When orthorhombic LaInO3 (space group Pnma) is calculated with HSE06, the cell volume per atom is 14.0 A^3/atom. As measured, LaInO3 (Pnma) has a volume of 13.97 Å³/atom (295 K, diffraction).